First-principles data

crystal, space group, case, method, remark, result, experiment
wurtzite InN, -, -, PBEsol, -, enthalpy of formation -0.01 eV/atom, formation enthalpy = -4.2 kcal/mol (298 K)
B4SbAs2P, P-42m, -, GFN1-xTB (tight binding), -, second-order elastic constant C44 136.4 GPa, -
MgCdZn2Te4, Pm, -0.75% biaxial strain in the (001) plane, PET-OMAD-S+D3(BJ) (machine-learned potential), -, strain energy per atom 0.786 meV/atom; half-trace of the in-plane stress tensor (compression negative) -0.568 GPa, -
InGaAl2N4, P-42m, -, LDA, -, average high-frequency dielectric constant 5.618, -
GaAl2B2As5, Imm2, "-3% uniaxial strain along [100], other dimensions held", HSE06, -, theoretical minimum direct band gap 1.001 eV, -
Cu2InAlO4, P-3m1, -, revPBE, doubtful, harmonic mean of the directional hole effective masses 3.429 m0, -
W6Ir5Pt, Pmm2, at 5 GPa, PET-OMat-S (machine-learned potential), -, mean atomic volume 15.0 Å^3/atom, -
BaGaBO3H2, P63/m, -, SevenNet-l3i5+D3(BJ) (machine-learned potential), -, enthalpy of formation -1.74 eV/atom, -
zinc blende HgSe, F-43m, +1.2% biaxial strain in the (111) plane, PET-MAD-S 1.6 (machine-learned potential), without LO-TO splitting, top zone-centre optical mode 107 cm^-1, "unstrained HgSe (F-43m): highest zone-centre phonon = 133 cm⁻¹ (90 K, Raman scattering)"
TiSiO4, F-43m, -, PBE, without LO-TO splitting, top zone-centre optical mode 1045 cm^-1, -
WMoTe4, -, 2D sheet, r2SCAN, without LO-TO splitting, top zone-centre optical mode 284 cm^-1, -
Cu2S, P4_32_12, +1% uniaxial strain along [110], r2SCAN+D3(BJ)-ATM, doubtful, harmonic mean of the directional hole effective masses 0.985 m0, unstrained Cu2S (γ): hole mass = 3 m_e (optical)
beta-Nb2N, P-31m, -2.4% biaxial strain in the (0001) plane, r2SCAN+D3(BJ)-ATM, -, theoretical band gap 0.00 eV, "unstrained Nb2N (phase not stated): band gap = 0 eV (a metal, no gap)"
MnBiSbTe4, -, "sheet, +2.4% biaxial strain in its plane", HSE06, -, ionization potential 5.21 eV, -
La2Au4GaSb, R-3m, +2.4% biaxial strain in the (10-10) plane, PBEsol, -, mean atomic volume 22.4 Å^3/atom, -
Cs3NiCl5, I4/mcm, -, PBEsol, -, net magnetization 0.22 μB/atom, -
Pb2GaNbO6, P4/mmm, -0.5% biaxial strain in the (100) plane, PBEsol, doubtful, electron effective mass m* 0.40 m0, -
Si2CN4, Aea2, "+2% biaxial strain in the (001) plane, other dimensions held", PBE, doubtful, electron effective mass m* 1.17 m0, -
SnSi4C5, Cm, +1% uniaxial strain along [010], optB88-vdW, -, theoretical band gap 1.30 eV, -
HfSnS4, P-3m1, +2.4% biaxial strain in the (0001) plane, PBE+D3(BJ), -, strain energy per atom 12.05 meV/atom; half-trace of the in-plane stress tensor (compression negative) 3.496 GPa, -
LuGaO3, C2/m, on the lattice of InGaO3, PBE, -, mean nearest-neighbor separation 1.915 Å; avg. NN distance at the Lu site (6 neighbors) 2.207 Å, -
AlB5N6, P-62m, +3% uniaxial strain along [1-100], GFN1-xTB (tight binding), -, strain energy per atom 14.83 meV/atom; uniaxial normal stress (compression negative) 15.36 GPa, -
PbGeO3, R32, -, MACE-MPA-0+D3(BJ) (machine-learned potential), -, shear modulus (VRH average) 40.45 GPa; E_Hill 110.3 GPa; second-order elastic constant C11 189.5 GPa; second-order elastic constant C12 117.4 GPa; second-order elastic constant C13 98.44 GPa; second-order elastic constant C33 202.8 GPa, -
Ge5SiN8, R-3m, -, PBEsol, -, lowest zone-centre optic mode frequency (negative when imaginary) 149.2 cm^-1, -